DFT results

Crystal & Symmetry & System & experiment & Method & Remark & Calculated band gap [eV] \\
\hline
orthorhombic ZrCoZn & Cmcm, No. 63 & +1.6% axial strain in the [001] direction & - & HISS & - & 0.00 \\
orthorhombic TiV₂Mn & Immm, No. 71 & - & - & HSE & - & 0.00 \\
tetragonal Zr₂CuH₂ & I4/mmm, No. 139 & - & - & HISS & doubtful: it relaxed to a cell whose proportions differ from the given one's by over 8% & 0.00 \\
monoclinic LuTaSe₄ & P2/c, No. 13 & -2% axial strain in the [010] direction & - & DD-RSH-CAM & - & 1.14 \\
AsSe2S3F & P1 & - & - & HSE06+D3(BJ) & doubtful: it relaxed to a cell whose proportions differ from the given one's by over 8% & 1.47 \\
rhombohedral ordered In₀.₂Ga₀.₈P₀.₄As₀.₆ & R3m, No. 160 & - & - & HSE12 & - & 1.69 \\
cubic ordered VW₀.₅Mo₀.₅ & Fm3̄m, No. 225 & at a pressure of 6 GPa & - & v2-sregTM & - & 0.00 \\
tetragonal PtO & - & - & PtO (phase not stated): band gap = 1.3 eV (anodic passive film on the metal) & rSCAN & - & 0.00 \\
tetragonal ZrSnTe & P4/nmm, No. 129 & - & - & DFT-LDA & - & 0.00 \\
rhombohedral ordered In₀.₂₅Ga₀.₇₅P₀.₇₅As₀.₂₅ & R3m, No. 160 & - & - & GW (G0W0@HSE06) & - & 1.44 \\
tetragonal LiO & P4₂/mnm, No. 136 & (001)-plane biaxial strain: -3% & unstrained LiO (P63/mmc): optical gap = 3.0 eV (powder, 295 K, UV/Vis diffuse reflectance) & RS-DDH & - & 7.63 \\
monoclinic CaMg₅Se₆ & C2/m, No. 12 & (100)-plane biaxial strain: -1% & - & PBE0 & - & 3.72 \\
trigonal TaNb₂Si₃C₆ & P3m1, No. 156 & - & - & HSE & - & 0.00 \\
CsPt2Se3 & R-3m & - & - & r²SCANh & - & 1.75 \\
orthorhombic Pb₃HgTe₄ & Cmmm, No. 65 & - & - & HSE12s+SOC & - & 0.00 \\
monoclinic HfZr₂N & C2, No. 5 & - & - & HSE & - & 0.00 \\
rock-salt CdS & Fm-3m & - & CdS (P63mc): band gap = 2.42 eV (bulk) & GGA-PBEsol & doubtful: the gap is so narrow that the bands may be crossed or inverted & 0.12 \\
rhombohedral Ti₃Nb₃Ir₂ & R32, No. 155 & - & - & HSE & - & 0.00 \\
cubic Zr₃ZnC & Pm3̄m, No. 221 & - & - & HSE03 & - & 0.00 \\
Ti3C2Ge & P63/mmc & -1.6% biaxial strain in the (0001) plane & unstrained Ti3C2Ge (MAX phase, P63/mmc): band gap = 0 eV (a metal, no gap) & HSE & - & 0.00 \\
rhombohedral InBiTe₂ & R3m, No. 160 & - & - & r²SCAN & - & 0.41 \\
monoclinic Ta₂S₅ & C2/c, No. 15 & - & - & r²SCAN+D3(BJ) & - & 0.58 \\
rhombohedral Ba₃Bi₂Se₆ & R3̄m, No. 166 & - & - & DD-r²SCANH & - & 1.19 \\
zinc-blende BeS & - & (110)-plane biaxial strain: +2% & unstrained BeS (F-43m): band gap = 5.5 eV & GGA-PBEsol & - & 2.81 \\
Ag2InScSe3S & P1 & - & - & HSE12s & - & 2.26 \\
Co9Al2Ga & Immm & - & - & HSE & doubtful: the cell isn't fully relaxed & 0.00 \\
monoclinic Sr₆In₂GaSi₃ & C2, No. 5 & - & - & HSE & - & 0.00 \\
cubic NbCoNiAl & F4̄3m, No. 216 & +1% axial strain in the [111] direction & - & WC & - & 0.00 \\
tetragonal RuTiAl & I4mm, No. 107 & applied [110]–[001] shear of +6.75% & - & LAK & - & 0.00 \\
rhombohedral MgAl₂Se₄ & R3̄m, No. 166 & - & - & HSE06+D3(BJ) & - & 2.15 \\
tetragonal Sr₄CoAu & P4/mmm, No. 123 & - & - & r²SCAN & - & 0.00 \\
tetragonal Cu₂CrS₄ & P4̄2m, No. 111 & (001)-plane biaxial strain: +2% & - & r²SCAN+rVV10 & - & 0.33 \\